DFT results

| crystal | symmetry | case | expt. | theory | result |
|---|---|---|---|---|---|
| diopside (CaMgSi2O6) | C2/c | - | static permittivity = 8.6 (diopside, at 1 MHz) | r2SCAN0 | static dielectric constant 7.7 |
| cubic BaSnO₃ | - | based on the r2SCAN crystal structure | smallest direct gap = 3.1 eV (cubic perovskite, single crystal, optical transmission) | DD-RSH-CAM with spin-orbit coupling | calculated least direct gap 4.02 eV |
| monoclinic K₂SiO₃ | P2₁/c | - | K2SiO3 (phase not stated): formation enthalpy = -372.5 kcal/mol (298 K, crystalline, from the elements) | BEEF-vdW, with its ensemble's spread | formation energy -2.36 eV/atom |
| tetragonal Fe₂Ge₃ | P-4c2 | - | - | revTPSS | formation energy -0.20 eV/atom |
| AlB2-type ZrB₂ | P6/mmm | - | C33 = 436 GPa (hexagonal), C44 = 247.5 GPa (single crystal, 300 K), C66 = 255.4 GPa (single crystal, 300 K, rectangular parallelepiped resonance) | MS2 | elastic constant C33 438 GPa; elastic constant C44 268 GPa; elastic constant C66 271 GPa |
| trigonal Zn₃In₂S₆ | P3m1 | - | volume = 22.29 Å³/atom (diffraction) | revPBE | volume 23.0 Å³/atom |
| zircon-type HoVO₄ | - | - | volume = 13.30 Å³/atom (diffraction) | rVV10 | volume 13.5 Å³/atom |
| hexagonal La₂O₂S | - | - | formation enthalpy = -3.573 eV/atom (powder, average of compiled experimental values) | r2SCAN meta-GGA | formation energy -3.46 eV/atom |